| crystal | symmetry | theory | bulk modulus [GPa] | experiment |
|---|---|---|---|---|
| B20 FeGe | P213 | r2SCAN | 106 | bulk modulus 135 GPa (cubic B20, 230 K, high-pressure synchrotron powder diffraction) |
| CoFeS2 | Aem2 | r²SCAN+rVV10 | 35 | - |
| AcAgOS | P4/nmm | r2SCAN | 74 | - |
| Y2RuGa4Ge2 | I4/mmm | r2SCAN | 90 | - |